HSE06 hybrid DFT predicts that a chemically disordered alloy of GdAl₀.₆₂₅V₀.₃₇₅O₃ in Pnma, #62 has a calculated VBM–CBM gap of 2.76 eV.
r2SCAN meta-GGA predicts that KVO₃(100) in Pbcm, #57 (outermost layer K, subsurface O, from the bulk band edges) has an E_vac − E_VBM of 5.35 eV.
r2SCAN meta-GGA predicts that interstitial copper (Cuᵢ) in alpha-Al₂O₃ in R3̄c, #167 has an E(3+/2+) - E_VBM of 0.44 eV and an E(2+/1+) - E_VBM of 2.05 eV.
r2SCAN meta-GGA gives Nb₅Se₄(310) in I4/m, #87 (outermost layer Se, subsurface Nb, Se and Nb) an electron work function of 3.89 eV.
r2SCAN meta-GGA predicts that Mg₃ZnO₄(102) in Pmmm, #47 (outermost layer Mg₃ZnO₄, subsurface Mg₃ZnO₄) has an O surface-atom displacement along the outward normal, referenced to the slab center of 0.02 Å, a Mg surface-atom displacement along the outward normal, referenced to the slab center of -0.02 Å and a Zn surface-atom displacement along the outward normal, referenced to the slab center of -0.03 Å.
r2SCAN meta-GGA predicts that F on O's site next to La on Hf's site in HfZrO4 in Pc (an ordered alloy) (remark: the host may rearrange around F_O–La_Hf(+2); the host may rearrange around La_Hf(+1)) has a pairing energy for F_O¹⁺ + La_Hf¹⁺ → (F_O-La_Hf)²⁺ (positive means attraction) of 0.08 eV.
HSE06 hybrid DFT gives a chemically disordered alloy of Zn₀.₅Co₀.₅PtF₆ in R3̄, #148 a calculated VBM–CBM gap of 3.41 eV.
When V6O11 (P-1) is measured, the formation enthalpy is -4099 kJ/mol (powder, 298.15 K, combustion calorimetry). r2SCAN meta-GGA predicts that V6O11 in P-1 has a formation enthalpy of -2.66 eV/atom.
r2SCAN meta-GGA predicts that Ga₃AlP₄(001) in I4̄2m, #121 (outermost layer half a plane of Ga, subsurface 2 P) has a Ga surface-atom displacement along the outward normal, referenced to the slab center of -1.09 Å.
PBE0 gives a vacancy–fluorine defect pair (V_O–F_O) in zircon-type ZrSiO₄ an E(3+/1+) - E_VBM of 3.70 eV, an E(1+/1−) - E_VBM of 5.84 eV and an E(1−/2−) - E_VBM of 6.16 eV.
PBE0 predicts that a vacancy–nitrogen defect pair (V_O–N_O) in monoclinic ZrO₂ (remark: the host may rearrange around N_O–v_O(+7); N_O–v_O(+7) may not be converged; N_O–v_O(+6) may not be converged) has an E(7+/6+) - E_VBM of 1.01 eV.
HSE06 hybrid DFT predicts that a chemically disordered alloy of AlP₀.₇₄₅Sb₀.₂₅₅ in F4̄3m, #216 has a calculated VBM–CBM gap of 1.72 eV.
r²SCAN with HSE06 band edges gives aluminum substituting for zirconium (Al_Zr) in Sr₆CaZr(BO₃)₆ in R3̄, #148 (remark: further charges may be stable) a ZPL energy for electron capture by the 0 charge state of 4.54 eV, a relaxation energy E_rel (electron capture, initial charge 0) of 1.40 eV, a mean phonon energy of the q → q − 1 electron-capture transition with q = 0 of 79 meV, a lower bound on the Huang–Rhys factor S for electron capture in charge state 0 of 17.8, a classical nonradiative multiphonon (NMP) barrier for electron capture in charge state 0 of 1.75 eV and a peak photon energy emitted if electron capture by the 0 charge state is radiative of 3.14 eV.
r²SCAN+rVV10 gives CrSbS4 in C2/m a nearest-neighbour bond length d(Cr–S) of 2.41 Å and a nearest-neighbour bond length d(Sb–S) of 2.48 Å.
r2SCAN meta-GGA predicts that Cu₂As(001) in P4/nmm, #129 (outermost layer Cu, subsurface As) has a surface formation energy of 0.70 J m⁻².
HSE06 hybrid DFT predicts that a chemically disordered alloy of Zr₀.₈₈₉Hf₀.₁₁₁Se₂ in P3̄m1, #164 has a calculated VBM–CBM gap of 0.98 eV.
r2SCAN meta-GGA predicts that Sc₃Mg₃Rh₂(101̄0) in P6̄2m, #189 (outermost layer half a plane of ScMg, subsurface Mg) has a Mg surface-atom displacement along the outward normal, referenced to the slab center of -0.44 Å and a Sc surface-atom displacement along the outward normal, referenced to the slab center of -0.50 Å.
r²SCAN+rVV10 with HSE06 band edges gives phosphorus substituting for nitrogen (P_N) in C₁₅H₁₅NSe₂ in P1̄, #2 (in equilibrium with the phases into which the crystal would decompose) a defect formation energy ΔHD,q (q = +1, EF = EV) of 2.30 eV, a defect formation energy ΔHD,q (q = 0, EF = EV) of 2.42 eV, a defect formation energy ΔHD,q (q = -1, EF = EV) of 5.81 eV and a defect formation energy ΔHD,q (q = -2, EF = EV) of 9.73 eV.
r²SCAN+rVV10 predicts that BaSrPt in C2/m, #12 has a calculated VBM–CBM gap of 0.00 eV.
RPA+ on r²SCAN's orbitals gives oxygen vacancy (V_O) diffusion in Ga₂O₃ (β-phase, +2 charge state) (remark: not checked against measurements) an Em (third-shortest jump, 2.81 Å) of 2.02 eV.
HSE06 hybrid DFT gives a random alloy of AgAlS1.5Se0.5 in I-42d a calculated VBM–CBM gap of 2.85 eV.
r2SCAN meta-GGA predicts that a chemically disordered alloy of InScO₃ in Ia3̄, #206 has an average indium–oxygen nearest-neighbour (NN) separation of 2.18 Å and an average scandium–oxygen nearest-neighbour (NN) separation of 2.13 Å.
r²SCAN+rVV10 predicts that ZnBeTe₂(100) in Pmn2₁, #31 (outermost layer ZnBeTe₂, subsurface ZnBeTe₂) has an average surface stress (fxx + fyy)/2 (positive in tension) of 0.3 N/m.
r²SCAN with HSE06 band edges predicts that Mg on Nd's site in NdBi2O4I in P4/mmm (in the growth that favours it most) (remark: further charges may be stable) has a ΔHf (EF = E_VBM + Eg/2) of 1.87 eV.